DFT results

[HSE06, with r2SCAN's spin-orbit correction] I2PtSr2 (space group P-3m1, trigonal), light: sun, lifetime: 1, gap: HSE06, bands: semilocal: calculated absorber band gap in the cell = 1.80 eV
[r2SCAN meta-GGA] InN2Ta2 (space group P-3, trigonal): net magnetic moment μ = 0.00 μB/atom
[r2SCAN+rVV10] RbSbZn (space group P4/nmm, tetragonal): cell volume per atom = 30.3 A^3/atom
[r2SCAN+D4] S8VW (space group P1, triclinic): enthalpy of formation = -0.55 eV per atom
[r2SCAN meta-GGA] Cu2SiO3 (space group Cmc21): net magnetic moment μ = 0.00 μB/atom
[r2SCAN+rVV10] tetragonal thallium indium diselenide (space group I4/mcm, tetragonal): enthalpy of formation = -0.67 eV per atom
[r2SCAN+D4] gray antimony (Sb), (01-15) slab: electron work function = 4.48 eV; vs experimental value: Sb (R-3m): work function 4.63 eV (clean surface in vacuum)
[r2SCAN meta-GGA] SrNb2O5 (space group Cmmm): density = 5.92 g/cm³, energy relative to competing phases = 30 meV atom⁻¹, cohesive energy per atom = 6.60 eV per atom, DOS at the Fermi level = 0.20 per eV per atom
[r2SCAN meta-GGA] chalcopyrite CuGaSe2 (space group I-42d): cell volume per atom = 21.8 A^3/atom; vs experimental value: volume 21.76 Å³/atom (293 K, diffraction)
[r2SCAN meta-GGA] MnP4Si2 (space group Cm, monoclinic): enthalpy of formation = -0.20 eV per atom
[r2SCAN+rVV10] (102) MgSb2Sn surface (space group I-42d, tetragonal): surface energy per unit area = 0.62 J m⁻²
[r2SCAN meta-GGA] Sr2WO4S (space group P-1): density = 5.13 g/cm³, energy relative to competing phases = 70 meV atom⁻¹, cohesive energy per atom = 5.95 eV per atom
[r2SCAN meta-GGA] (110) NV3Zn2 surface (space group P4132, cubic): surface energy per unit area = 2.58 J m⁻²
[r2SCAN meta-GGA] IrMg2O4 (space group Cmmm, orthorhombic): largest site-resolved magnetic moment = 0.43 μ_B, volume magnetization μ0M = 0.00 T, energy of the lowest non-ferromagnetic order relative to the ferromagnetic state = -4 meV per magnetic atom
[r2SCAN meta-GGA] Ca2MoO4 (space group Fd-3m, cubic): modulus of rigidity = 42 GPa, modulus of elasticity in tension = 113 GPa
[r2SCAN+U] Lu2O5V (space group P21/m, monoclinic): cell volume per atom = 12.6 A^3/atom